First-principles data

- hexagonal TmPtIn (space group P-62m): DFT-PBE volume 21 Å³ per atom
- orthorhombic Cs4NaAu5 (space group Amm2): DFT (r2SCAN) volume 36 Å³ per atom
- cubic barium calcium tungstate: PBE0 volume 15 Å³ per atom [lab value: Ba2CaWO6 (I4/m): volume 14.81 Å³/atom (diffraction)]
- monoclinic Cs4CrOsP4 (space group C2/m): r2SCAN+rVV10 volume 32 Å³ per atom
- LaTiO2N (space group Imma): hybrid DFT (HSE06) volume 12 Å³ per atom
- MgSn2F6 (space group R3): rev-vdW-DF2 volume 16 Å³ per atom
- monoclinic LaAsO3 (space group P21/m): DFT-PBE volume 14 Å³ per atom
- LiMn3O6 (space group Pnnm): r2SCAN+U volume 10 Å³ per atom
- tetragonal Fe3Co4Si (space group P4/nmm): DFT (r2SCAN) volume 11 Å³ per atom
- tetragonal CsAg2PS4 (space group I-42m): r2SCAN+rVV10 volume 24 Å³ per atom
- rhombohedral CoSnO3 (cobalt metastannate) (space group R-3): DFT-PBE volume 12 Å³ per atom
- rhombohedral LaPdO3 (space group R-3c): DFT-PBEsol volume 13 Å³ per atom [lab value: LaPdO3 (Pnma): volume 12.86 Å³/atom (diffraction)]